First-principles data

Si3Sn (P-4m2), -0.8% biaxial strain in the (001) plane | LDA | elastic strain energy 1.231 meV atom⁻¹ | mean in-plane stress σ_∥ (positive = tensile) -1.102 GPa
PdAuIn8 (C222) | r2SCAN | density of states within about 0.2 eV of the Fermi energy 0.419 states/eV per atom
iron phosphorus trisulfide (FePS3) (C2/m, monoclinic) | LDA | net magnetization 0.80 Bohr magnetons per atom
Mg2CuGe (F-43m) | PBE+D3 | density of states within about 0.2 eV of the Fermi energy 0.430 states/eV per atom | average Fermi velocity 9.123 10⁵ m/s
MnP-type palladium monosilicide (Pnma, orthorhombic) | PBEsol | V/N 14.5 A^3/atom; vs measured: volume 14.65 Å³/atom (diffraction)
hcp gold (P63/mmc, hexagonal) | PBE | cell parameter a 2.913 Å | c lattice constant 4.902 Å | theoretical density 18.16 g/cc | average nearest-neighbor distance 2.913 Å | shortest Au–X distance (X in the first shell) 2.913 Å | distance from Au to its farthest first-shell neighbor 2.972 Å; vs measured: a = 2.9, c = 4.88 Å (diffraction); Au (native gold, Fm-3m): density 19.3 g/cm³
TaW6N7 (R-3) | PBEsol | V/N 10.1 A^3/atom
titanium nickel silicide (TiNiSi4) (F222, orthorhombic), at p = 10 GPa | PW91 | density of states within about 0.2 eV of the Fermi energy 0.545 states/eV per atom
intermetallic InAl2 (I4/mmm, tetragonal), at p = 4 GPa | LDA | V/N 17.8 A^3/atom
WSi3C4 (P3m1, trigonal), +2.25% biaxial strain parallel to (0001), zero out-of-plane strain | r2SCAN | average nearest-neighbor distance 1.936 Å | shortest Si–X distance (X in the first shell) 1.902 Å | distance from Si to its farthest first-shell neighbor 1.927 Å
ruthenium ditelluride (RuTe2) (Pa-3, cubic) | HSE06@PBE (remark: doubtful: the step to a band edge, which was taken from another method's bands, may not hold here) | calculated bandgap 0.78 eV; vs measured: band gap 0.39 eV (single crystal, optical absorption)
FePSe3 (R-3, rhombohedral), (0001)-plane biaxial strain: -1.5% | PBE+D3(BJ) (remark: doubtful) | cell parameter a 6.067 Å | c lattice constant 17.52 Å | theoretical density 5.774 g/cc | average nearest-neighbor distance 2.290 Å | shortest Fe–X distance (X in the first shell) 2.374 Å | distance from Fe to its farthest first-shell neighbor 2.391 Å
lead titanium bromide (PbTiBr6) (P312, trigonal) | r2SCAN+D3(BJ) (remark: doubtful) | electron effective mass m* 3.69 m0
Cu2AlGaO4 (P-3m1) | PBE (remark: without LO-TO splitting) | ω_max(Γ) 751 1/cm
Sn3GeS8, two-dimensional structure, uniaxially strained by +1% along a shortest lattice vector | PBE | calculated E_g^dir 1.218 eV
AlB3N4 (P3m1, trigonal), (11-20)-plane biaxial strain: -2% | PBE | electron effective mass m* 0.69 m0